First-principles data

At the HSE03 level, Sr3Fe2O5Cl2 in I4/mmm (remark: not the ground state) shows a largest local spin magnetic moment μ$_{spin}$ of 3.886 μB. When Sr3Fe2O5Cl2 (I4/mmm) is measured, the ordered moment is 4.4 μB (for Fe, at a low temperature, by neutron diffraction, on a powder). At the DFT (PBEsol) level, a (0001)-oriented surface of α-Gd (8.5 Å thin film) shows a largest local spin magnetic moment μ$_{spin}$ of 7.059 μB.